{"formula": "Ga1 Hf1 Mo1", "sg": "I4mm, #107", "xc": "DFT (LDA)", "average volume per atom [Å^3/atom]": 16.4}
{"formula": "2H-gold", "xc": "WC", "electronic DOS in a window of about ±0.4 eV centered on the Fermi energy [states/eV per atom]": 0.295}
{"formula": "ruthenium monosilicide (RuSi)", "sg": "Pnma, #62", "xc": "DFT-PBEsol", "electronic DOS in a window of about ±0.2 eV centered on the Fermi energy [states/eV per atom]": 0.654}
{"formula": "fluorite-type magnesium difluoride", "xc": "PET-MAD-S 1.6+D3(BJ) (machine-learned potential)", "relative energy (rutile phase = 0) [meV/atom]": 153.2}
{"formula": "Ca1 H6 Mg2", "sg": "P4/mmm, #123", "case": "+1.6% equibiaxial strain in (110)", "xc": "DFT (LDA)", "remark": "without LO-TO splitting", "highest Γ-point phonon frequency [cm⁻¹]": 1684}
{"formula": "Ni1 Rh5", "sg": "P4/mmm, #123", "xc": "DFT (r2SCAN)", "frequency of the lowest Γ-point optical mode (negative values denote imaginary frequencies) [cm⁻¹]": 98.40}
{"formula": "Ca4SeS2Te", "sg": "Pmmm", "xc": "DFT-PBEsol", "remark": "doubtful", "average electron effective mass [m₀]": 0.35}
{"formula": "Ca2SeTe", "sg": "R3m", "xc": "DFT (r2SCAN)", "crystal density [g/cm3]": 3.012, "⟨d_NN⟩ [angstrom]": 2.898, "unit-cell edge length a [angstrom]": 4.797, "c [angstrom]": 23.80, "average Ca-site bond length (4 nearest neighbors) [angstrom]": 2.954}
{"formula": "Ga1 K1 S4 Si1", "sg": "I-4, #82", "xc": "hybrid DFT (HSE06)", "calculated direct band gap [eV]": 4.448, "harmonic average of the effective mass of holes over crystal directions [m₀]": 1.788, "arithmetic mean of the Voigt and Reuss shear moduli [GPa]": 15.38, "Young's modulus (Voigt–Reuss–Hill average) [GPa]": 38.83, "single-crystal elastic constant C11 [GPa]": 58.67, "single-crystal elastic constant C12 [GPa]": 15.23}
{"formula": "Ag1 Ca1 O2", "sg": "P4/mmm, #123", "case": "cell parameters taken from SrAgO2", "xc": "hybrid DFT (HSE06)", "remark": "without LO-TO splitting", "highest Γ-point phonon frequency [cm⁻¹]": 566}
{"formula": "Ge2 Hf1 Si2 Ti1", "sg": "C2, #5", "xc": "PET-OMAD-S (machine-learned potential)", "enthalpy of formation [eV atom⁻¹]": -0.55}
{"formula": "Al1 Pt2 Si1 Sr1", "sg": "I-4m2, #119", "xc": "MS0", "enthalpy of formation [eV atom⁻¹]": -0.91}
{"formula": "Mg2Pt", "sg": "C2/c", "xc": "r2SCAN+SOC", "enthalpy of formation [eV atom⁻¹]": -0.62, "experiment": "Mg2Pt (I4/mcm): formation enthalpy = -195.6 kJ/mol, or -0.6758 eV/atom (powder, 298 K, solution calorimetry in tin)"}
{"formula": "GeSi3", "sg": "P2/m", "case": "-0.5% biaxial strain in the (010) plane", "xc": "DFT-PBEsol", "frequency of the lowest Γ-point optical mode (negative values denote imaginary frequencies) [cm⁻¹]": 68.91}
{"formula": "ZrNbWPd", "sg": "Immm", "case": "-2% uniaxial strain along [010]", "xc": "OFR2", "electronic DOS in a window of about ±0.2 eV centered on the Fermi energy [states/eV per atom]": 0.750}
{"formula": "Mo2 Ru1", "sg": "I4/mmm, #139", "case": "cell parameters taken from Ta2Ru", "xc": "revTPSS", "electronic DOS in a window of about ±0.2 eV centered on the Fermi energy [states/eV per atom]": 1.318, "Fermi velocity averaged over the Fermi surface [10⁵ m/s]": 3.878}
{"formula": "Ge8 Pb1 Sn3", "sg": "P3m1, #156", "case": "-0.75% equibiaxial strain in (11-20)", "xc": "MACE-MPA-0 (machine-learned potential)", "remark": "without LO-TO splitting", "highest Γ-point phonon frequency [cm⁻¹]": 233}
{"formula": "sodium aluminum dioxide (NaAlO2)", "sg": "I-42d, #122", "xc": "M06-SX", "calculated direct band gap [eV]": 6.473}
{"formula": "TaW2Ti", "sg": "Pm", "xc": "HSE12s", "calculated band-gap energy [eV]": 0.00}
{"formula": "ScTiSnN", "sg": "P-6m2", "xc": "DFT-PBEsol", "single-crystal elastic constant C33 [GPa]": 264.2, "single-crystal elastic constant C44 [GPa]": 91.36, "VRH Poisson's ratio": 0.234, "isotropic aggregate V_P [km/s]": 6.408, "aggregate shear-wave velocity V_S [km/s]": 3.774, "Debye temperature Θ_D from the average sound velocity [K]": 502.9}
{"formula": "Cu1 Ir1 Mo1 V1", "sg": "Pmmm, #47", "xc": "hybrid DFT (HSE06)", "enthalpy of formation [eV atom⁻¹]": -0.11}
{"formula": "Cs4SSe", "sg": "R-3m", "xc": "DFT (r2SCAN)", "unit-cell edge length a [angstrom]": 5.869, "c [angstrom]": 28.78, "crystal density [g/cm3]": 3.729, "⟨d_NN⟩ [angstrom]": 3.558, "average distance from Cs to its 4 nearest neighbors [angstrom]": 3.595}
{"formula": "In2Al2NSb3", "sg": "Pmm2", "xc": "DFT (LDA)", "electronic DOS in a window of about ±0.4 eV centered on the Fermi energy [states/eV per atom]": 0.198}
{"formula": "NaMgAs", "sg": "R-3m", "xc": "r2SCANh", "calculated band-gap energy [eV]": 2.11}